Calculated properties

crystal & symmetry & case & theory & result & experimental value \\
\hline
Ga4Se3S & P21/m & temperature: 600, bands: hse06, carriers: holes, doping: 19 & perturbation theory (r²SCAN) & ε$_∞$ (AMSET input) 6.5 & - \\
Co$_6$FeMn & Amm2 & - & DFT-r2SCAN & D$_{calc}$ 8.49 g cm⁻³; ΔE vs. competing phases 10 meV atom⁻¹; cohesive energy 4.64 eV atom⁻¹; density of states at the Fermi energy 0.70 per eV per atom & - \\
orthorhombic iron tetraboride & - & - & DFT-r2SCAN & computed bandgap 0.00 eV & band gap 0 eV (a metal, no gap) \\
Heusler SnAg$_2$Li & - & - & DFT-r2SCAN & enthalpy of formation -0.19 eV atom⁻¹ & - \\
Co$_{20}$Mn$_3$B$_6$ & Fm$\bar{3}$m & - & DFT-r2SCAN & magnetic moment per atom 1.30 μB/atom & Co20Mn3B6 (alloy, Fm-3m): saturation moment per atom 0.6931 μB (6 K, SQUID magnetometry) \\
SnMgLa$_2$O$_6$ & P2$_1$/c & (1 1 $\bar{3}$) facet & DFT-r2SCAN & IP 6.19 eV & - \\
La$_4$Te$_7$ & P$\bar{4}$2m & - & r²SCAN+rVV10 & enthalpy of formation -1.74 eV atom⁻¹ & - \\
PtBa$_2$ & R$\bar{3}$m & - & DFT-r2SCAN & shear modulus μ 7 GPa; E-modulus 17 GPa & - \\
PdNdKO$_3$ & C2/m & - & DFT-HSE06 & enthalpy of formation -2.02 eV atom⁻¹ & - \\
Al$_9$Ni$_4$Ho$_{11}$ & Cmmm & - & DFT-r2SCAN & D$_{calc}$ 7.57 g cm⁻³; ΔE vs. competing phases -5 meV atom⁻¹; density of states at the Fermi energy 0.44 per eV per atom & - \\
kappa-phase FeW$_4$Hf$_9$ & - & - & DFT-r2SCAN & shear modulus μ 55 GPa; E-modulus 147 GPa & - \\
IrMgO$_4$ & P2/c & - & DFT-r2SCAN & computed bandgap 0.43 eV & - \\
Cd4TeS3 & Pmn21 & - & HSEsol & computed direct gap E$_g$^dir 1.84 eV; computed band gap with SOC 1.74 eV; D$_{calc}$ 5.23 g cm⁻³; ΔE vs. competing phases 18 meV atom⁻¹ & - \\
CuNi$_4$La & P$\bar{6}$m2 & - & DFT-r2SCAN & bulk modulus B 141 GPa & - \\
La5Ni2Al3 & Cmcm & element: Al & DFT-r2SCAN & average Al 2p3/2 screening shift -0.10 eV & - \\
Mg$_7$SiN$_6$ & Ibam & - & Boltzmann equation in r²SCAN & coherence fraction κ$_C$/(κ$_P$ + κ$_C$) at 300 K from r2SCAN BTE calculations 10.67 %; ratio of largest to smallest principal lattice thermal conductivity at 300 K from the phonon Boltzmann equation at the r²SCAN level 1.22; lowest directional κ$_L$ at 300 K (r2SCAN) 7.30 W/(m K); average phonon linewidth-to-frequency ratio at 300 K from the Boltzmann transport equation with r2SCAN 1.89 %; orientation-averaged phonon thermal conductivity at 300 K from r²SCAN Boltzmann transport calculations 8.35 W/(m K) & - \\